Simulation summary

As measured, SrCu2SiS4 (P31) at ambient pressure has a smallest direct gap of 3.4 eV (powder, diffuse reflectance). With WC, we obtain for SrCu2SiS4 (No. 112) (at 6 GPa) a computed lowest direct band-gap energy E_dir of 1.079 eV.